First-principles data

compound	symmetry	system	experiment	method	volume [Å3/atom]
AsSbSTe2	R3m	pressure: 2 GPa	-	PBE+D3(BJ)	25.4
rutile HfO2	-	-	HfO2 (P21/c): volume 11.53 Å³/atom (diffraction)	GGA-PBEsol	12.3
AlB7P8	Pmm2	-	-	optB88-vdW	17.3
AgSn2	P6/mmm	pressure: 6 GPa	-	PET-OMAD-S (machine-learned potential)	21.5